Simulation summary

With DD-RSH-CAM with spin-orbit coupling, we obtain for CuSe2Br [P2_1/c] a calculated energy gap of 2.16 eV.
Calculations on CsCrCl3 [Cc] (transition: Néel) with r2SCAN+U fit to orders, mean field yield a mean-field Néel temperature T_N from energy mapping of 208 K.
With DFT (r2SCAN), we obtain for marcasite LiO2 [Pnnm] a cell volume per atom of 8.9 A^3/atom. Experimentally, it has a volume of 9.61 Å³/atom (diffraction).
Calculations on AuNbI6 [R-3] with DFT (r2SCAN) yield a cell volume per atom of 35.8 A^3/atom.
Calculations on Cs3Pb2F9 [R3m] with r2SCAN+rVV10 yield a ρ of 5.74 g cm⁻³, an energy relative to competing phases of 31 meV per atom and a cohesive energy of 3.87 eV per atom.
With r2SCAN+U, we obtain for LiMo4O8 [Pm] a largest atomic magnetic moment of 1.57 μ_B, a saturation magnetization of 0.66 T, an absolute spin polarisation at the Fermi level of 100 % and an energy of the lowest non-ferromagnetic order relative to the ferromagnetic state of 19 meV per magnetic atom.
Calculations on PbLu2O4 [Cmcm] with DFT (PBE) yield a formation enthalpy of -2.72 eV per atom.
Calculations on PtSnBr6 [P1] with hybrid DFT (HSE06) yield a calculated min. direct gap of 1.74 eV.